DFT results

TaNb₂CN₂ [P6̄m2] was studied in SevenNet-l3i5 (machine-learned potential) (remark: without LO-TO splitting), where its highest optical phonon frequency at Γ equals 659 cm-1. Within PET-OMAD-S (machine-learned potential), the titanium tungsten carbide TiWC [I4̄m2] (remark: without LO-TO splitting) is found to have a highest optical phonon frequency at Γ of 786 cm-1. NbSiAs [P4/nmm] (under biaxial strain of -1.2% in the (001) plane) was studied in PBEsol, where its εzz (z normal to the (001) plane) equals 0.611 %. intermetallic Pt₂Al₃ [P3̄m1] (uniaxial strain ε = +1% along [0001]) was studied in PBEsol, where its bulk resistivity at room temperature equals 6.3 μΩ·cm. Within PBE, NaCl-type BaS is found to have an average volume per atom of 33.2 A^3/atom. In the lab, BaS (Fm-3m) shows a volume of 32.58 Å³/atom (diffraction). the scandium copper sulfide ScCuS₂ [P3m1] was studied in GW (G₀W₀@PBEsol), where its calculated energy gap equals 1.75 eV. When it is measured, the band gap is 2.05 eV (powder, diffuse reflection spectroscopy). Within PBEsol, intermetallic TaIrCo₂ [P4/mmm] is found to have an average volume per atom of 12.7 A^3/atom. ordered W₀.₆₂₅Mo₀.₃₇₅ [R32] was studied in PET-OMat-S (machine-learned potential), where its average volume per atom equals 16.3 A^3/atom. Within PBEsol, CoNi3Si8 [Pm-3m] is found to have a calculated energy gap of 0.00 eV. Within PBEsol, Hf₂CN [R3̄m] is found to have a bulk resistivity at room temperature of 10.2 μΩ·cm. wurtzite HgS [P63mc] was studied in PBEsol (remark: doubtful), where its orientation-averaged linear thermal expansion coefficient αL(300 K) equals 2.959 ×10⁻⁶ K⁻¹ and its CTE perpendicular to c at 300 K equals 0.733 ×10⁻⁶ K⁻¹. In experiments on HgS (trigonal, P3121), the linear thermal expansion coefficient is 18.1 10⁻⁶/K (in the basal plane, 293 to 473 K). In experiments on HgS (zincblende, F-43m), the linear thermal expansion coefficient is 7.7 10⁻⁶/K (300 K). cubic BAs [F4̄3m] was studied in PBE, where its average volume per atom equals 14.0 A^3/atom. In experiments on it, the volume is 13.63 Å³/atom (diffraction).